r2SCAN0 run on orthorhombic Sc2SSe2 (Immm, #71), +3% biaxial strain in the (001) plane, other dimensions held finished: computed band gap = 2.51 eV
DFT-PBEsol run on orthorhombic Hf2GaP (Cmcm, #63) finished: computed band gap = 0.00 eV
DFT-PBEsol run on TaNb2S2Se4 (P3m1) finished: computed band gap = 0.00 eV
AM05 run on hexagonal CdHOBr (P6_3mc, #186) finished: computed band gap = 1.62 eV
DD-RSH-CAM run on orthorhombic Li2GeSe3 (Imm2, #44), +2% biaxial strain in the (001) plane, other dimensions held finished: computed band gap = 2.12 eV
DFT-HSE06 run on tetragonal Sc2MgSi2 (P4/mbm, #127), on the lattice of Sc2AlSi2 finished: computed band gap = 0.00 eV
DD-RSH-CAM run on Rb2Be2BrCl5 (Cm) finished: computed band gap = 8.52 eV
MN12-SX run on rhombohedral InGa5As6 (R3, #146) finished: computed band gap = 0.96 eV
DFT-HSE06 run on rhombohedral InGa4PBi4 (R3m, #160) finished: computed band gap = 0.00 eV
N12 run on tetragonal CaMg2Ag2 (I4/mmm, #139), +2% biaxial strain in the (100) plane finished: computed band gap = 0.00 eV
DFT-HSE06 run on orthorhombic CoTeI (Pmmn, #59), +0.8% uniaxial strain along [100] finished: computed band gap = 0.00 eV
r2SCAN+D3(BJ) run on trigonal HfPtS2Se2 (P-3m1, #164) finished: computed band gap = 0.64 eV
DFT-r2SCAN run on orthorhombic MgHfCuIn (Imm2, #44) finished: computed band gap = 0.00 eV
HLE17 run on triclinic Ag2ZnSnS3Se (P1, #1) finished: computed band gap = 1.25 eV
M08-HX run on hexagonal CuCNO (P6_3mc, #186) finished: computed band gap = 6.49 eV
DFT-r2SCAN run on trigonal InAl2N3 (P3m1, #156), +0.75% biaxial strain in the (10-10) plane finished: computed band gap = 1.31 eV
HISS run on LuAsS2 (Cm) finished: computed band gap = 2.21 eV
DFT-HSE06 run on tetragonal ScB2C2 (I4/mcm, #140) finished: computed band gap = 0.00 eV
evGW@r2SCAN run on trigonal Zn4SeTe3 (P3m1, #156) finished: computed band gap = 2.02 eV
DFT-HSE06 run on trigonal MgCdZn2Te4 (P3m1, #156) finished: computed band gap = 1.82 eV
GW (G₀W₀@r2SCAN) run on Cs2La2SSe3 (P3m1) finished: computed band gap = 3.43 eV
DFT-HSE06 run on Cu2HgSnS4 (I-42m) finished: computed band gap = 0.81 eV; vs expt.: band gap 0.9 eV (powder, diffuse reflectance)
SG4 run on In4NPSbAs (I-4) finished: computed band gap = 0.00 eV
DFT-PBEsol run on rhombohedral Y6CoO12 (R-3, #148) finished: computed band gap = 0.00 eV